Calculated properties

## AlB2-type HfB2 in P6/mmm, hexagonal
DFT-PBEsol results
mean density of states in a window of roughly ±0.2 eV centred on EF: 0.100 states/eV per atom
shear modulus (VRH average): 257.3 GPa
Young's modulus (Voigt–Reuss–Hill average): 583.7 GPa
second-order elastic constant C11: 626.6 GPa
second-order elastic constant C12: 66.96 GPa
second-order elastic constant C13: 134.0 GPa
experiment: shear modulus 228 GPa, Young's modulus 581 GPa (polycrystal, 97.2% dense, micro-indentation at 3 N)

## GaAl2P2As in Cm, monoclinic, biaxially strained by +2% in the (001) plane
GFN1-xTB (tight binding) results
strain energy per atom: 7.871 meV atom⁻¹
mean in-plane stress (negative in compression): 2.728 GPa

## Na2Bi2S3Te in Cm, monoclinic, +0.8% uniaxial strain parallel to [100]
DFT-PBE results
effective mass of electrons: 0.22 m0

## Sr2TlAsI2 in P-6m2, +2.25% biaxial strain in the (0001) plane, other dimensions held
GW (G0W0@PBEsol) results
computed band gap: 1.1 eV

## SnBiInTe4, sheet, -0.75% biaxial strain in its plane
DFT-PBE results
remark: doubtful
electron affinity (EA): 4.5 eV

## AlBN2 in P3m1, trigonal, biaxially strained by +4.5% in the (0001) plane
DFT-PBEsol results
frequency of the lowest Γ-point optical mode (negative values denote imaginary frequencies): 292.3 cm^-1
mean electronic dielectric constant ε∞: 5.015

## InS in P63/mmc, hexagonal
PBE+D3(BJ) results
remark: doubtful
mean electronic dielectric constant ε∞: 6.974
n_avg (long-wavelength limit, mean over directions): 2.641

## rock-salt PbSe in Fm-3m
rev-vdW-DF2 results
atomic volume: 29 Å^3/atom
experiment: volume 28.45 Å³/atom (120 K, diffraction)

## CrMoNi6 in Pmm2, orthorhombic
DFT-PBE results
ΔEf: 0.0 eV per atom

## YPt2Ga2 in I4/mmm, tetragonal
DFT-PBE results
mean density of states in a window of roughly ±0.2 eV centred on EF: 0.496 states/eV per atom

## HgPBr in Cm, monoclinic, biaxially strained by +1.5% in the (001) plane
DFT (LDA) results
computed band gap: 0.0 eV

## Pb2HfTiO6 in P4/mmm, tetragonal, under 4.5 GPa pressure
DFT-PBEsol results
remark: doubtful
effective mass of electrons: 0.70 m0

## spinel CuCr2Se4
SevenNet-l3i5 (machine-learned potential) results
ΔEf: -0.5 eV per atom

## NbZr3Si2Ge2 in Pm
PET-MAD-S 1.6 (machine-learned potential) results
remark: without LO-TO splitting
highest Γ-point phonon frequency: 349 cm^-1

## PtGeSb2Te5 in P3m1
rev-vdW-DF2 results
atomic volume: 28 Å^3/atom

## Rb2FBr in P4/mbm, -0.5% uniaxial strain along [100]
WC results
strain energy per atom: 0.064 meV atom⁻¹
uniaxial normal stress (compression negative): -0.148 GPa

## YSc2InN4 in P4mm, tetragonal, under biaxial strain of -2.25% in the (001) plane, other dimensions fixed
DFT-r2SCAN results
frequency of the lowest Γ-point optical mode (negative values denote imaginary frequencies): 116.8 cm^-1

## HoRu2Sn2 in I4/mmm, tetragonal
PET-OMat-S (machine-learned potential) results
atomic volume: 22 Å^3/atom

## BP in P63/mmc, hexagonal
optB88-vdW results
remark: doubtful: so small a gap may close between the k-points
computed band gap: 0.1 eV
experiment: BP (F-43m): band gap 2.0 eV (300 K)

## Pd3AuCu4 in Pmm2, orthorhombic, -1% uniaxial strain parallel to [001]
DFT-PBEsol results
strain energy per atom: 0.719 meV atom⁻¹

## K2Ca2Cl5Br in Cmmm, orthorhombic
LDA (VWN) results
effective mass of electrons: 0.43 m0

## tetragonal WO3 in P4/nmm, tetragonal
PET-OMat-S (machine-learned potential) results
atomic volume: 14 Å^3/atom
experiment: volume 13.83 Å³/atom (diffraction)

## NiSc in Pm-3m, cubic, biaxially strained by +3% in the (001) plane
DFT-PBEsol results
atomic volume: 16 Å^3/atom
experiment: unstrained NiSc (Pm-3m): volume 15.94 Å³/atom (diffraction)

## ordered PtGe0.25Si0.75 in Pm, monoclinic, -0.8% uniaxial strain parallel to [010]
DFT-PBE results
mean density of states in a window of roughly ±0.2 eV centred on EF: 0.248 states/eV per atom
strain energy per atom: 0.378 meV atom⁻¹
uniaxial normal stress (compression negative): -0.943 GPa